Task: estimate the BEEF-vdW result for hexagonal CdS.
Answer: modulus of elasticity in shear (isotropic) 16.2 GPa, aggregate Young's modulus 43.8 GPa, isotropic Poisson's ratio 0.354, elastic modulus C$_{11}$ 72.7 GPa, elastic modulus C$_{12}$ 41.5 GPa and elastic modulus C$_{13}$ 34.8 GPa
Measurements on CdS (P63mc) find a shear modulus of 15 GPa, a Young's modulus of 45 GPa, a Poisson's ratio of 0.364 (isotropic average of measured elastic constants), a C11 of 85.65 GPa (hexagonal, single crystal, constant electric field), a C12 of 54.6 GPa (hexagonal, single crystal, 298 K) and a C13 of 46.3 GPa (wurtzite).

Task: estimate the optB86b-vdW result for rutile MgF$_2$ (P4$_2$/mnm, #136).
Answer: modulus of elasticity in shear (isotropic) 51.1 GPa, aggregate Young's modulus 130 GPa, isotropic Poisson's ratio 0.276, elastic modulus C$_{11}$ 132 GPa, elastic modulus C$_{12}$ 88.3 GPa and elastic modulus C$_{13}$ 59.8 GPa
In the lab, it shows a shear modulus of 53.9 GPa, a Young's modulus of 138 GPa (298 K), a Poisson's ratio of 0.28 (298 K), a C11 of 138 GPa (single crystal), a C12 of 88 GPa (single crystal) and a C13 of 62 GPa (single crystal).

Q: What does DFT-PBEsol give for rock-salt KBr (Fm-3m)?
A: The modulus of elasticity in shear (isotropic) is 8.16 GPa, the aggregate Young's modulus is 20.8 GPa, the isotropic Poisson's ratio is 0.275, the elastic modulus C$_{11}$ is 36.7 GPa, the elastic modulus C$_{12}$ is 4.8 GPa and the elastic modulus C$_{13}$ is 4.8 GPa.
As measured, it has a shear modulus of 7.2 GPa (rocksalt), a Young's modulus of 27 GPa, a Poisson's ratio of 0.276 (298 K, adiabatic, Hill average of single-crystal elastic constants, ultrasonic), a C11 of 34.5 GPa (293 K) and a C12 of 5.8 GPa (adiabatic).

Task: estimate the BLYP result for skutterudite CoP$_3$.
Answer: modulus of elasticity in shear (isotropic) 108 GPa, aggregate Young's modulus 250 GPa, isotropic Poisson's ratio 0.158, elastic modulus C$_{11}$ 274 GPa, elastic modulus C$_{12}$ 45.8 GPa and elastic modulus C$_{13}$ 45.8 GPa

Q: What does optB88-vdW give for tetragonal WSi2 (I4/mmm)?
A: The modulus of elasticity in shear (isotropic) is 181 GPa, the aggregate Young's modulus is 420 GPa, the isotropic Poisson's ratio is 0.163, the elastic modulus C$_{11}$ is 406 GPa, the elastic modulus C$_{12}$ is 107 GPa and the elastic modulus C$_{13}$ is 87.4 GPa.
When it is measured, the shear modulus is 204 GPa, the Young's modulus is 467.9 GPa, the Poisson's ratio is 0.14, the C11 is 442.8 GPa, the C12 is 121.7 GPa and the C13 is 81 GPa.

Task: estimate the PBE+D3 result for Nb2AlC MAX phase (P63/mmc).
Answer: modulus of elasticity in shear (isotropic) 123 GPa, aggregate Young's modulus 304 GPa, isotropic Poisson's ratio 0.231, elastic modulus C$_{11}$ 333 GPa, elastic modulus C$_{12}$ 103 GPa and elastic modulus C$_{13}$ 128 GPa
In experiments on it, the shear modulus is 117 GPa, the Young's modulus is 286 GPa (polycrystal, ultrasonic speeds of sound) and the Poisson's ratio is 0.21 (polycrystal, ultrasonic speeds of sound).

Task: estimate the revTPSS result for α-Dy.
Answer: modulus of elasticity in shear (isotropic) 26.6 GPa, aggregate Young's modulus 65.7 GPa, isotropic Poisson's ratio 0.236, elastic modulus C$_{11}$ 72.7 GPa, elastic modulus C$_{12}$ 19.8 GPa and elastic modulus C$_{13}$ 25.6 GPa
Experiment gives it a shear modulus of 25.92 GPa, a Young's modulus of 63.4 GPa (polycrystal, 298 K), a Poisson's ratio of 0.243 (derived from other measured elastic data), a C11 of 74 GPa (hexagonal, single crystal, 298 K), a C12 of 26.16 GPa (α, hcp, single crystal, 298 K, adiabatic) and a C13 of 22.33 GPa (hexagonal, single crystal, 298 K).

Task: estimate the DFT-HSE06 result for Ni2Si (Pnma).
Answer: modulus of elasticity in shear (isotropic) 67.1 GPa, aggregate Young's modulus 181 GPa, isotropic Poisson's ratio 0.348, elastic modulus C$_{11}$ 187 GPa, elastic modulus C$_{12}$ 182 GPa and elastic modulus C$_{13}$ 160 GPa
Measurements on it find a Young's modulus of 160.88 GPa.

Task: estimate the DFT-r2SCAN result for Ca2Fe2O5 (Pnma).
Answer: modulus of elasticity in shear (isotropic) 59.0 GPa, aggregate Young's modulus 155 GPa, isotropic Poisson's ratio 0.313, elastic modulus C$_{11}$ 213 GPa, elastic modulus C$_{12}$ 95.4 GPa and elastic modulus C$_{13}$ 96.8 GPa

Q: What does BLYP give for Ca2MgSi2O7 (P-421m)?
A: The modulus of elasticity in shear (isotropic) is 28.0 GPa, the aggregate Young's modulus is 75.4 GPa, the isotropic Poisson's ratio is 0.345, the elastic modulus C$_{11}$ is 128 GPa, the elastic modulus C$_{12}$ is 88.6 GPa and the elastic modulus C$_{13}$ is 40.5 GPa.
In experiments on it, the C11 is 175 GPa (295 K, piezoelectric resonance) and the C13 is 66 GPa (295 K, piezoelectric resonance).

Q: What does PBE0 give for spinel MnFe$_2$O$_4$ (Fd-3m, #227)?
A: The modulus of elasticity in shear (isotropic) is 67.3 GPa, the aggregate Young's modulus is 179 GPa, the isotropic Poisson's ratio is 0.330, the elastic modulus C$_{11}$ is 234 GPa, the elastic modulus C$_{12}$ is 146 GPa and the elastic modulus C$_{13}$ is 146 GPa.

Task: estimate the revPBE+D3 result for Y$_3$Fe$_5$O$_{12}$ (Ia-3d, #230).
Answer: modulus of elasticity in shear (isotropic) 66.0 GPa, aggregate Young's modulus 172 GPa, isotropic Poisson's ratio 0.306, elastic modulus C$_{11}$ 237 GPa, elastic modulus C$_{12}$ 104 GPa and elastic modulus C$_{13}$ 104 GPa
When Y3Fe5O12 (Ia-3d) is measured, the shear modulus is 78.33 GPa (garnet, cubic, 293 K, Hill average of single-crystal constants, ultrasonic pulse), the Young's modulus is 206 GPa, the Poisson's ratio is 0.29, the C11 is 268 GPa (garnet, 298 K) and the C12 is 107.7 GPa (garnet, single crystal, 300 K).

Task: estimate the r2SCAN+D3 result for rhombohedral perovskite LaAlO$_3$.
Answer: modulus of elasticity in shear (isotropic) 114 GPa, aggregate Young's modulus 288 GPa, isotropic Poisson's ratio 0.266, elastic modulus C$_{11}$ 362 GPa, elastic modulus C$_{12}$ 140 GPa and elastic modulus C$_{13}$ 106 GPa
Measurements on it find a C11 of 337 GPa (Brillouin scattering and ultrasound), a C12 of 151 GPa (Brillouin scattering and ultrasound) and a C13 of 93 GPa (Brillouin scattering and ultrasound).

Q: What does r2SCANh give for cubic KZnF$_3$?
A: The modulus of elasticity in shear (isotropic) is 41.0 GPa, the aggregate Young's modulus is 106 GPa, the isotropic Poisson's ratio is 0.295, the elastic modulus C$_{11}$ is 148 GPa, the elastic modulus C$_{12}$ is 55.3 GPa and the elastic modulus C$_{13}$ is 55.3 GPa.
Experiment gives KZnF3 (Pm-3m) a shear modulus of 39.2 GPa (perovskite, 295 K, Hill average of measured single-crystal constants, ultrasonic pulse), a Poisson's ratio of 0.289 (perovskite, 295 K, Hill average of measured single-crystal constants, ultrasonic pulse), a C11 of 134.5 GPa and a C12 of 52.7 GPa.

Q: What does DFT-PBE give for KI (Fm-3m, #225)?
A: The modulus of elasticity in shear (isotropic) is 5.67 GPa, the aggregate Young's modulus is 14.4 GPa, the isotropic Poisson's ratio is 0.273, the elastic modulus C$_{11}$ is 24.2 GPa, the elastic modulus C$_{12}$ is 3.8 GPa and the elastic modulus C$_{13}$ is 3.8 GPa.
As measured, it has a shear modulus of 5.96 GPa, a Young's modulus of 14 GPa, a Poisson's ratio of 0.283 (rock salt, single crystal, 300 K, Hill average of single-crystal constants, ultrasonic pulse), a C11 of 27 GPa (single crystal, 298 K) and a C12 of 4.3 GPa (rocksalt).

Q: What does HSEsol give for CeRu2Si2 (cerium ruthenium silicide) (I4/mmm)?
A: The modulus of elasticity in shear (isotropic) is 91.9 GPa, the aggregate Young's modulus is 226 GPa, the isotropic Poisson's ratio is 0.232, the elastic modulus C$_{11}$ is 293 GPa, the elastic modulus C$_{12}$ is 126 GPa and the elastic modulus C$_{13}$ is 70.5 GPa.
As measured, it has a C11 of 214.5 GPa (tetragonal ThCr2Si2-type, 300 K, elastic constants reported in earlier work), a C12 of 67 GPa (tetragonal ThCr2Si2-type, 300 K, elastic constants reported in earlier work) and a C13 of 80.6 GPa (tetragonal ThCr2Si2-type, 300 K, elastic constants reported in earlier work).

Q: What does DFT-PBE give for dhcp La?
A: The modulus of elasticity in shear (isotropic) is 15.6 GPa, the aggregate Young's modulus is 38.8 GPa, the isotropic Poisson's ratio is 0.241, the elastic modulus C$_{11}$ is 47.3 GPa, the elastic modulus C$_{12}$ is 17.2 GPa and the elastic modulus C$_{13}$ is 10.9 GPa.
Experimentally, it has a shear modulus of 14.91 GPa (A3 (hexagonal)), a Young's modulus of 37.9 GPa and a Poisson's ratio of 0.288 (derived from other measured elastic data).

Q: What does PBE+D3 give for FeCr$_2$O$_4$ (Fd-3m, #227) (remark: D3 may have made this false)?
A: The modulus of elasticity in shear (isotropic) is 58.5 GPa, the aggregate Young's modulus is 159 GPa, the isotropic Poisson's ratio is 0.357, the elastic modulus C$_{11}$ is 244 GPa, the elastic modulus C$_{12}$ is 157 GPa and the elastic modulus C$_{13}$ is 157 GPa.
In experiments on it, the shear modulus is 104.9 GPa (chromite, spinel, single crystal, 298 K), the C11 is 322 GPa (chromite, spinel, single crystal, 298 K) and the C12 is 143.7 GPa (chromite, single crystal, 298 K).

Task: estimate the vdW-DF2 result for hcp Mg (P63/mmc).
Answer: modulus of elasticity in shear (isotropic) 14.8 GPa, aggregate Young's modulus 38.5 GPa, isotropic Poisson's ratio 0.301, elastic modulus C$_{11}$ 53.7 GPa, elastic modulus C$_{12}$ 25.1 GPa and elastic modulus C$_{13}$ 19.7 GPa
In experiments on it, the shear modulus is 17.3 GPa (hcp, polycrystal), the Young's modulus is 45 GPa (hcp, 298 K), the Poisson's ratio is 0.28 (hcp, 298 K), the C11 is 59.2 GPa (hexagonal, single crystal, 298 K, adiabatic), the C12 is 24.9 GPa (single crystal) and the C13 is 20.8 GPa (single crystal).

Task: estimate the PBE0 result for spinel ZnCr$_2$S$_4$.
Answer: modulus of elasticity in shear (isotropic) 47.7 GPa, aggregate Young's modulus 123 GPa, isotropic Poisson's ratio 0.288, elastic modulus C$_{11}$ 146 GPa, elastic modulus C$_{12}$ 72.2 GPa and elastic modulus C$_{13}$ 72.2 GPa

Task: estimate the rev-vdW-DF2 result for hexagonal ReB$_2$.
Answer: modulus of elasticity in shear (isotropic) 274 GPa, aggregate Young's modulus 649 GPa, isotropic Poisson's ratio 0.184, elastic modulus C$_{11}$ 644 GPa, elastic modulus C$_{12}$ 160 GPa and elastic modulus C$_{13}$ 127 GPa
Experiment gives it a shear modulus of 276 GPa (polycrystal, 300 K, resonant ultrasound spectroscopy), a Young's modulus of 712 GPa (polycrystal, nanoindentation), a Poisson's ratio of 0.21 (hexagonal ReB2 type, 295 K, resonant ultrasound spectroscopy), a C11 of 674 GPa (hexagonal ReB2 type, 295 K, resonant ultrasound spectroscopy), a C12 of 192 GPa (hexagonal ReB2 type, 295 K, resonant ultrasound spectroscopy) and a C13 of 185 GPa (295 K, resonant ultrasound spectroscopy).

Task: estimate the LAK result for calcite-type CoCO$_3$.
Answer: modulus of elasticity in shear (isotropic) 55.3 GPa, aggregate Young's modulus 146 GPa, isotropic Poisson's ratio 0.317, elastic modulus C$_{11}$ 248 GPa, elastic modulus C$_{12}$ 123 GPa and elastic modulus C$_{13}$ 84.2 GPa

Q: What does PBE+D3 give for chalcopyrite ZnSiP$_2$ (I-42d, #122)?
A: The modulus of elasticity in shear (isotropic) is 55.5 GPa, the aggregate Young's modulus is 139 GPa, the isotropic Poisson's ratio is 0.251, the elastic modulus C$_{11}$ is 144 GPa, the elastic modulus C$_{12}$ is 64.4 GPa and the elastic modulus C$_{13}$ is 69.2 GPa.

Q: What does RPBE give for pyrite-type PtAs$_2$?
A: The modulus of elasticity in shear (isotropic) is 79.9 GPa, the aggregate Young's modulus is 198 GPa, the isotropic Poisson's ratio is 0.240, the elastic modulus C$_{11}$ is 274 GPa, the elastic modulus C$_{12}$ is 53.5 GPa and the elastic modulus C$_{13}$ is 53.5 GPa.